First-principles data

Q: What does PET-MAD-S 1.6 (machine-learned potential) give for tetragonal SrCa2Au3 in No. 123?
A: The cell volume per atom is 24.9 Å3/atom.

Q: What does PBEsol give for Zr2TiNi4Si4 in Imm2?
A: The cell volume per atom is 13.5 Å3/atom.

Q: What does r²SCAN give for orthorhombic Mg4La2AuAg in No. 38?
A: The cell volume per atom is 25.0 Å3/atom.

Task: estimate the MACE-MPA-0+D3(BJ) (machine-learned potential) result for Y4Sc2O9 in P21/c.
Answer: cell volume per atom 14.5 Å3/atom

Q: What does HSE06 give for monoclinic K2HgCl4 in No. 12?
A: The cell volume per atom is 30.2 Å3/atom.
Experimentally, K2HgCl4 (Pnma) has a volume of 30.60 Å³/atom (diffraction).

Task: estimate the r²SCAN result for trigonal BaCa2MgSnSiO8 in No. 143.
Answer: cell volume per atom 13.5 Å3/atom

Task: estimate the PET-MAD-S 1.6 (machine-learned potential) result for cubic Be3ZnTe4 in No. 215.
Answer: cell volume per atom 24.1 Å3/atom

Q: What does SevenNet-0 (machine-learned potential) give for hexagonal U2ReAl3 in No. 194?
A: The cell volume per atom is 18.2 Å3/atom.

Task: estimate the HSE06 result for orthorhombic ordered BaSe0.25Te0.75 in No. 65.
Answer: cell volume per atom 41.8 Å3/atom

Task: estimate the PET-OMat-S (machine-learned potential) result for tetragonal Y4Ir3Au in No. 123.
Answer: cell volume per atom 20.9 Å3/atom

Task: estimate the mBEEF result for Sr2SnO4 in Fddd.
Answer: cell volume per atom 18.0 Å3/atom

Task: estimate the HSE06 result for tetragonal BaCrO4 in No. 141.
Answer: cell volume per atom 17.7 Å3/atom
Experiment gives BaCrO4 (Pnma) a volume of 15.38 Å³/atom (diffraction).

Q: What does rev-vdW-DF2 give for stibnite (Sb2S3)?
A: The cell volume per atom is 24.2 Å3/atom.
Experiment gives it a volume of 24.33 Å³/atom (225 K, diffraction).

Task: estimate the PBEsol result for Cd2Zn2Se3Te in R3m.
Answer: cell volume per atom 26.6 Å3/atom

Task: estimate the r²SCAN result for cubic Sc2Ni6B in No. 225.
Answer: cell volume per atom 11.8 Å3/atom

Q: What does EAM (force field) give for Mg6PtAg2 in P-3m1?
A: The cell volume per atom is 20.1 Å3/atom.

Q: What does r²SCAN give for hexagonal NiZn2Al6 in No. 189?
A: The cell volume per atom is 15.0 Å3/atom.

Task: estimate the r²SCAN+rVV10 result for Sr2Pb4I5Br7 in Pm.
Answer: cell volume per atom 38.8 Å3/atom

Task: estimate the r²SCAN result for Ga2Al2PSb2As in Pmm2.
Answer: cell volume per atom 25.2 Å3/atom

Task: estimate the WC result for Ba2CuZn in P63/mmc.
Answer: cell volume per atom 34.3 Å3/atom

Task: estimate the SevenNet-0 (machine-learned potential) result for Zr3TiAu4In8 in I4/mmm.
Answer: cell volume per atom 21.0 Å3/atom

Task: estimate the r²SCAN result for hexagonal Hf2Mn3Ga in No. 194.
Answer: cell volume per atom 14.3 Å3/atom

Q: What does r²SCAN give for rhombohedral Ca4PdAu3Al4Ge4 in No. 160?
A: The cell volume per atom is 21.3 Å3/atom.

Q: What does r²SCAN give for tetragonal Cs10AgAuO4Te2 in No. 139?
A: The cell volume per atom is 39.4 Å3/atom.